First-principles data

HISS predicts that a (001) slab of NiRh₈ in I4/mmm, no. 139 (3.8 Å slab) has a calculated band gap of 0.0 eV.
hybrid DFT (HSE06) gives a (110) slab of Ti₃Hf₂CN₄ in I4mm, no. 107 (4.4 Å slab) a calculated band gap of 0.0 eV.
hybrid DFT (HSE06) predicts that the (11-20) surface of BaTaRhO6 in P312 (10.5 Å film) has a calculated band gap of 1.9 eV.
DFT (r2SCAN) predicts that Mn₆GeGa in Amm2, no. 38 has a calculated band gap of 0.0 eV.
HISS predicts that ordered Hf₀.₅Ti₀.₅MoWO₉ in I4mm, no. 107 has a calculated band gap of 0.0 eV.
In experiments on bulk ZnTe (phase not stated), the band gap is 2.25 eV (direct, mainly room-temperature values). hybrid DFT (HSE06) predicts that a (100) slab of ZnTe in Pmmn, no. 59 (8.6 Å slab) has a calculated band gap of 2.7 eV.
OFR2 predicts that AlZnNO in Pca2₁, no. 29 has a calculated band gap of 2.3 eV.
When InAgO2 (R-3m) is measured, the optical gap is 2.1 eV (from a Tauc plot, at an unstated temperature, by diffuse reflectance, on a powder). OFR2 gives delafossite InAgO₂ in R3̄m, no. 166 a calculated band gap of 0.4 eV.
hybrid DFT (HSE06) gives a (100) slab of Ga₂HfY₂ in P4/mbm, no. 127 (14.5 Å slab) a calculated band gap of 0.0 eV.
TM gives a (010) slab of Ca₂N₂S in C2/c, no. 15 (7.7 Å slab) a calculated band gap of 0.0 eV.
LAK gives a (101̄0) slab of AgScSe₂ in P3̄m1, no. 164 (10.0 Å slab) a calculated band gap of 1.3 eV.
DFT (r2SCAN) predicts that a (010) slab of Pd₅V in Cmmm, no. 65 (22.8 Å slab) has a calculated band gap of 0.0 eV.
PBEsol+DMFT gives the (110) surface of Cr8Co in I4/mmm (11.9 Å film) a calculated band gap of 0.0 eV.
HLE17 gives ZnW₂Ti₃ in P4/mmm, no. 123 a calculated band gap of 0.0 eV.
hybrid DFT (HSE06) predicts that Ga₃Al₃AgSr in P4mm, no. 99 has a calculated band gap of 0.0 eV.
HISS predicts that a (100) slab of VRb₂Cl₃F in Immm, no. 71 (4.2 Å slab) (remark: not the ground state) has a calculated band gap of 4.2 eV.
SOGGA gives a (10-11) film of TaTi₂ (~9 Å thick) a calculated band gap of 0.0 eV.
hybrid DFT (HSE06) gives a (101) slab of RhFeTa₄ in P4/mcc, no. 124 (3.9 Å slab) a calculated band gap of 0.0 eV.
hybrid DFT (HSE06) predicts that ordered Ta₀.₈₇₅Nb₀.₁₂₅ in I4/mmm, no. 139 has a calculated band gap of 0.0 eV.
BLYP predicts that a (100) film of NiS2 (about 9 Å thick, with Te for the outermost S) has a calculated band gap of 0.0 eV.
hybrid DFT (HSE06) gives a (100) slab of TiZrAs in I4/mmm, no. 139 (3.7 Å slab) a calculated band gap of 0.0 eV.
hybrid DFT (HSE06) gives HgSb₂S₂Cl₂ in C2/m, no. 12 (remark: doubtful: it relaxed to a cell whose proportions differ from the given one's by over 8%) a calculated band gap of 1.9 eV.
HISS predicts that the (100) surface of NaCuZrTe3 in Pnma (22.1 Å film) has a calculated band gap of 0.8 eV.
r²SCAN+rVV10 gives La2FeSnO6 in R-3 (remark: not the ground state) a calculated band gap of 0.8 eV.
DFT (r2SCAN) gives a (110) slab of Mo₄W₃Nb₄ in C2/m, no. 12 (13.3 Å slab) a calculated band gap of 0.0 eV.
In the lab, bulk AlAgS2 (chalcopyrite, I-42d) shows a band gap of 3.13 eV. hybrid DFT (HSE06) predicts that a (010) slab of AlAgS₂ in Pna2₁, no. 33 (11.8 Å slab) has a calculated band gap of 3.3 eV.
r²SCAN+rVV10 gives AgCoLa₂ in P2₁/m, no. 11 a calculated band gap of 0.0 eV.
hybrid DFT (HSE06) gives SnZn₅Sc₆ in Cmmm, no. 65 a calculated band gap of 0.0 eV.
hybrid DFT (HSE06) gives a (100) slab of NiTaP in Pnma, no. 62 (9.1 Å slab) a calculated band gap of 0.0 eV.
Experiment gives TaSiGe (phase not stated) a band gap of 0 eV (metallic, no gap). DFT-PBEsol gives TaSiGe in P3₁12, no. 151 a calculated band gap of 0.0 eV.
As measured, InTi2N (Cr2AlC type, P63/mmc) has a band gap of 0 eV (a metal, no gap). HISS gives InTi₂N in R3m, no. 160 a calculated band gap of 0.0 eV.
HSEsol predicts that ordered Cd₀.₅Hg₀.₅Se in Cm, no. 8 has a calculated band gap of 0.5 eV.